Task: estimate the spin-polarised G0W0@HSE06 (with PBE+U's spin-orbit coupling added) result for β-manganese(IV) oxide.
Answer: energy separation between spin-up and spin-down conduction band minima from one-shot GW on HSE06 with spin-orbit interaction 0.00 eV, fundamental gap from one-shot GW on top of HSE06 including spin–orbit effects 1.70 eV and offset of the lowest unoccupied d level above the conduction band edge from HSE06-based G₀W₀ including spin-orbit coupling 0.00 eV

Q: What does GGA-PBE give for Ti₂S₂F (I4/mmm, No. 139)?
A: The net magnetization is 0.00 μB per atom.

Task: estimate the r2SCAN+rVV10 result for Pb₂Sb₂Te₅ (P-3m1, No. 164).
Answer: energy per unit area required to peel a layer from the bulk 19.4 meV Å⁻², isolated-layer ionization energy IE (work function if metallic) 5.25 eV, isolated-layer net areal moment density m/A 0 μB per nm², computed offset of the lowest direct gap above the band gap Eg in a free-standing single layer 0.05 eV and computed band gap increase from bulk to freestanding monolayer 0.46 eV

Task: estimate the r²SCAN result for KBaMn4As4 (P4/mmm).
Answer: E_f -0.80 eV per atom

Task: estimate the r2SCAN+U result for MgFeF₆ (Cmmm, No. 65).
Answer: mean atomic volume 12.3 A^3/atom

Task: estimate the r²SCAN result for Li₃La₃W₂O₁₂ (P1, No. 1).
Answer: net magnetization 0.00 μB per atom

Task: estimate the r²SCAN result for Ra₂BaTeO₆ (R-3, No. 148).
Answer: mean atomic volume 17.6 A^3/atom

In the lab, LaNbO4 (C2/c) shows a volume of 13.85 Å³/atom (diffraction).
Task: estimate the HSE result for LaNbO4 (I41/a).
Answer: mean atomic volume 14.1 A^3/atom

Q: What does HSE give for Sr₃Pb₂Ta₄O₁₅ (P-3c1, No. 165)?
A: The E_f is -2.76 eV per atom.

Task: estimate the r²SCAN result for Co₁₅Ni₈B₆ (Fm-3m, No. 225).
Answer: mean atomic volume 9.6 A^3/atom

Task: estimate the r2SCAN+rVV10 result for Rb₃As₇ (P-1, No. 2).
Answer: energy above the convex hull of competing phases 10 meV atom⁻¹

Task: estimate the r²SCAN result for HfCrB4 (Pbam).
Answer: mean atomic volume 8.9 A^3/atom